compound  space group  system  experiment  method  remark  result
tetragonal Co3Cu5In16  No. 123  -  -  DFT (r2SCAN)  -  ΔHf -0.01 eV atom⁻¹
orthorhombic WCo2Ru  No. 63  -  -  DFT (r2SCAN)  -  ΔHf 0.04 eV atom⁻¹
α-LaB3O6  -  -  volume 10.53 Å³/atom (diffraction)  hybrid DFT (HSE06)  -  average volume per atom 10.6 Å^3/atom
triclinic Be4GeSi3N8  No. 1  -  -  DFT (r2SCAN)  -  energy of the next band above the CBM at the same k-point, relative to the CBM 0.36 eV; minimum splitting between the top two valence bands near the VBM 0.01 eV; mh* along the lightest direction 1.13 m0; hole effective mass in the heaviest direction 2.56 m0; absolute VBM offset between spin channels 0.00 eV; VB1–VB2 splitting at the VBM 0.05 eV
cubic MgIn3  No. 221  -  -  r2SCAN+rVV10  -  weighted surface energy of the Wulff shape 0.60 J m-2; area fraction of the dominant facet family in the Wulff shape 43 %; degree of flatness of the equilibrium particle shape 1; elongation of the crystal's equilibrium form 1; Wadell sphericity of the Wulff polyhedron 0.96; energy of formation for a particle 5 nanometres in size 0.041 eV atom⁻¹
tetragonal K3Mg2F7  No. 139  -  -  r2SCAN+rVV10  -  bulk modulus K 65 GPa
orthorhombic ScHf3N(010) surface  No. 31  -  -  DFT (r2SCAN)  -  surface formation energy 1.63 J m-2
cubic ordered GaAs0.875P0.125  No. 216  -  -  DFT (r2SCAN)  -  ΔHf -0.46 eV atom⁻¹
monoclinic NaAgGa2O4(010) surface  No. 7  slab: large  -  the study of adsorption in HSE06+D4 (starting from r2SCAN's structures)  at this coverage  energy of adsorption of hydrogen from D4-corrected HSE06 -0.27 eV
tetragonal Rh8In4Ga4H  No. 123  spin-paired calculation  -  DFT (r2SCAN)  -  average volume per atom 14.3 Å^3/atom
tetragonal Eu3GaO  No. 140  -  -  DFT (r2SCAN)  -  energy by which FM order is favored over the best competing order -21 meV per magnetic atom
monoclinic Hf15TaGe16  No. 8  -  -  DFT (r2SCAN)  -  magnetic moment per atom 0.00 Bohr magnetons per atom
tetragonal Mn8Co13As8  No. 119  -  -  DFT (r2SCAN)  -  largest atomic magnetic moment 3.42 μ_B; net magnetization 1.27 T; modulus of the electron spin polarization P(EF) 80 %; energy by which FM order is favored over the best competing order 114 meV per magnetic atom
tetragonal MgAs2(110) surface  No. 98  -  -  DFT (r2SCAN)  perhaps lowered by a distortion  surface formation energy 0.94 J m-2
rhombohedral La3Pt4  No. 148  spin-paired calculation  -  DFT (r2SCAN)  -  ΔHf -1.24 eV atom⁻¹
Be3AsN  Pm-3m  -  -  DFT (r2SCAN)  -  ΔHf -0.24 eV atom⁻¹